According to DFT-PBE, α-PbO2-type SnO2 (space group Pbcn) has a V/N of 12.4 Å³/atom. Experiment gives SnO2 (P42/mnm) a volume of 11.91 Å³/atom (diffraction).

At the DFT-PBEsol level, Cd2SSe (space group #160) shows a V/N of 26.5 Å³/atom.

At the rev-vdW-DF2 level, Sn2SSe3 (space group #7) shows a V/N of 25.5 Å³/atom.

According to DFT-PBEsol, ruthenium monosilicide (space group #187) has a V/N of 13.1 Å³/atom.

At the DFT (r2SCAN) level, chromium tantalate (space group #109) shows a V/N of 10.9 Å³/atom.

At the PET-OMAD-S (machine-learned potential) level, GeSi3 (space group R3m) shows a V/N of 20.6 Å³/atom.

According to DFT (r2SCAN), ilmenite CdSnO3 (space group R-3) has a V/N of 13.0 Å³/atom.

According to DFT-PBE, BaSrZrTiO6 (space group #216) has a V/N of 13.8 Å³/atom.

According to MACE-MPA-0 (machine-learned potential), TiCoGe (space group #189) has a V/N of 13.8 Å³/atom.

According to DFT-PBEsol, BaSnZr2O6 (space group #25) has a V/N of 14.6 Å³/atom.

According to PET-OMAD-S (machine-learned potential), InGa2AlP2As2 (space group #6) has a V/N of 22.7 Å³/atom.

At the PET-OMAD-S (machine-learned potential) level, K4Na4SiGe3As8 (space group #5) shows a V/N of 27.6 Å³/atom.

According to DFT-PBE, YCuCoP2 (space group #119) has a V/N of 14.5 Å³/atom.

At the DFT (LDA) level, Hf3NiSi4 (space group Pm) shows a V/N of 15.4 Å³/atom.

At the DFT (LDA) level, Ta2W2Mo2As5P (space group #8) shows a V/N of 15.8 Å³/atom.

According to PET-OMAD-S (machine-learned potential), B1 silver chloride has a V/N of 20.2 Å³/atom. Experiment gives it a volume of 21.33 Å³/atom (diffraction).

At the PBE+D3(BJ) level, Si4C2SnGe (space group #6) shows a V/N of 16.7 Å³/atom.

At the DFT-PBE level, Sn2AuAg4In5 (space group #8) shows a V/N of 23.2 Å³/atom.

At the PBE+D3(BJ) level, Mo2S3Te (space group #11) shows a V/N of 19.1 Å³/atom.

According to DFT-PBEsol, Heusler Ni2MnSn (space group Fm-3m) has a V/N of 13.2 Å³/atom. As measured, it has a volume of 13.91 Å³/atom (diffraction).

At the PET-OMat-S (machine-learned potential) level, Sn4Se3S (space group #221) shows a V/N of 27.1 Å³/atom.

According to DFT (r2SCAN), RuNiAl3 (space group #107) has a V/N of 13.0 Å³/atom.

According to PET-MAD-S 1.6 (machine-learned potential), ScAlN2 (space group #166) has a V/N of 9.7 Å³/atom.

According to rev-vdW-DF2, GeSb2Se2Te2 (space group #160) has a V/N of 28.5 Å³/atom.

According to PET-OMAD-S (machine-learned potential), BaSrCl4 (space group #123) has a V/N of 29.6 Å³/atom.

At the Stillinger-Weber (force field) level, Cd4SSeTe2 (space group #8) shows a V/N of 29.9 Å³/atom.

At the DFT-PBE level, Si8GeC5Sn2 (space group P3m1) shows a V/N of 15.4 Å³/atom.

According to MACE-MPA-0 (machine-learned potential), PbSiGeC (space group I212121) has a V/N of 19.2 Å³/atom.

According to DFT (LDA), rutile titanium dioxide (space group #136) has a V/N of 10.1 Å³/atom. When it is measured, the volume is 10.41 Å³/atom (diffraction).

According to EAM (force field), Ta2WMo3 (space group #38) has a V/N of 16.4 Å³/atom.

At the PBEsol+D3(BJ) level, LiBiCl2Br2 (space group #65) shows a V/N of 27.5 Å³/atom.

At the rigid-ion Morse (force field) level, BaSr2Ti3O9 (space group #164) shows a V/N of 12.3 Å³/atom.